[optPBE-vdW] Rb2BiSbO4 (space group C2), under uniaxial strain of -3% in the [100] direction: E_strain = 2.292 meV atom⁻¹, tension-positive uniaxial stress = -1.077 GPa
[DFT-r2SCAN] Cr3W5 (space group Im-3m) (remark: without LO-TO splitting): ω_max(Γ) = 305 cm^-1
[r²SCAN+rVV10] HfVS2Se2 (space group C2/m) (remark: without LO-TO splitting): ω_max(Γ) = 336 cm^-1
[DFT-r2SCAN] Cu2In2STe3 (space group C2): enthalpy of formation = -0.42 eV/atom
[DFT-HSE06] AgInSeTe (space group Cc): average distance d_avg from Se to the 4 nearest atoms = 2.653 Å
[DFT-r2SCAN] MgZn3Cl8 (space group C2): average volume per atom = 26.6 Å^3/atom
[MACE-MPA-0 (machine-learned potential)] Mg3ZrRh4 (space group P4/mmm): average volume per atom = 15.8 Å^3/atom
[PET-OMat-S+D3(BJ) (machine-learned potential)] S (space group Cmme) (remark: doubtful: it relaxed to a cell whose proportions differ from the given one's by over 8%): average volume per atom = 22.8 Å^3/atom; vs observed: S (Fddd): volume 25.52 Å³/atom (diffraction)
[MS-B86bl] NiAs-type SnCu, +1% isotropic strain within the (0001) plane: density of electronic states g(E) within roughly 0.2 eV on either side of the Fermi level = 0.326 states/eV per atom, Fermi velocity averaged over the Fermi surface = 11.79 10⁵ m/s, E_strain = 1.173 meV atom⁻¹, average in-plane normal stress (+ tensile, − compressive) = 1.668 GPa
[DFT-PBEsol] zinc blende CdSe (space group F-43m), -1% isotropic strain within the (110) plane (remark: without LO-TO splitting): ω_max(Γ) = 170 cm^-1; vs observed: unstrained CdSe (zincblende, F-43m): zone-centre TO phonon 169 cm⁻¹ (300 K)
[DFT-r2SCAN] Zn2SnSiO6 (space group R3), +1.2% biaxial strain in the (11-20) plane: lowest q = 0 optical phonon frequency ν_opt (minus sign if imaginary) = 103.3 cm^-1, average ε_∞ = 4.075, polarization-averaged long-wavelength refractive index = 2.019
[DFT-HSE06] CGe4Si (space group P3m1) (remark: doubtful: it includes the strain energy of another functional's geometry): enthalpy of formation = 0.45 eV/atom
[WC] MgCd2SSe2 (space group P3m1) (remark: doubtful: the gap is so narrow that the bands may be inverted): electron effective mass m* = 0.20 m_0
[vdW-DF3-opt1] TlSiS3 (space group P-31m), +1.5% biaxial strain in (0001), no Poisson relaxation: E_strain = 3.563 meV atom⁻¹, average in-plane normal stress (+ tensile, − compressive) = 1.782 GPa
[DFT-HSE06] Ta2NbAsP2 (space group Amm2): elastic Debye temperature θ_D = 471.5 K
[r²SCAN+D3(BJ)] SrHfO3 (space group Cmcm): average ε_∞ = 4.081, polarization-averaged long-wavelength refractive index = 2.020